{"formula": "CdZnTe2", "case": "(11-20)-cut slab, approx. thickness: 9 Å, orientation: {110} (parent cubic basis), substitution: S for outermost Te", "xc": "DFT (PBE)", "ionization potential [eV]": 5.33}
{"formula": "vacancy-ordered double perovskite Cs2SnI6(111)", "case": "13.9 Å thick layer", "xc": "PBE0@PBE", "ionization potential [eV]": 6.80, "experiment": "Cs2SnI6 (Fm-3m): ionisation energy = 5.94 eV (powder, 300 K, UPS)"}
{"formula": "rhombohedral Pb4SnTe5(11-20)", "sg": "R-3m, rhombohedral", "case": "9.1 Å thick layer", "xc": "DFT (PBEsol)", "ionization potential [eV]": 4.67}
{"formula": "rhombohedral BiSbBr6", "sg": "R3, rhombohedral", "case": "nanosheet, 3 layers thick", "xc": "r²SCAN+rVV10", "ionization potential [eV]": 6.91}
{"formula": "neighborite (NaMgF3)", "case": "(100) surface plane, 11.0 Å thick layer", "xc": "DFT (PBE)", "ionization potential [eV]": 7.85}
{"formula": "InP", "case": "(110)-cut slab, approximately 8 Å thick, with Bi on the outermost P sites", "xc": "DFT (PBE)", "ionization potential [eV]": 3.51}
{"formula": "BiSb", "sg": "R3m", "case": "(11-20) surface, 8.9 Å film", "xc": "DFT (PBE)", "ionization potential [eV]": 4.22}
{"formula": "trigonal Al2PAs(11-20)", "sg": "P3m1, trigonal", "case": "9.9 Å thick layer", "xc": "DFT (PBE)", "ionization potential [eV]": 5.57}
{"formula": "monoclinic Hf2SnS6", "sg": "C2/m, monoclinic", "case": "nanosheet, 2 layers thick", "xc": "optB88-vdW", "ionization potential [eV]": 6.95}
{"formula": "layered hexagonal AlN(0001)", "case": "10.5 Å thick layer", "xc": "DFT (LDA)", "ionization potential [eV]": 5.67, "experiment": "AlN (P63mc): ionisation energy = 9.5 eV (air-exposed epitaxial film, unchanged after sputter and anneal, synchrotron ARUPS)"}
{"formula": "monoclinic Ga3AlP3As(010)", "sg": "Cm, monoclinic", "case": "3.9 Å thick layer", "xc": "DFT (PBEsol)", "ionization potential [eV]": 5.57}
{"formula": "tetragonal GeO", "sg": "P4/nmm, tetragonal", "case": "nanosheet, 1 layer thick", "xc": "rev-vdW-DF2", "ionization potential [eV]": 5.72}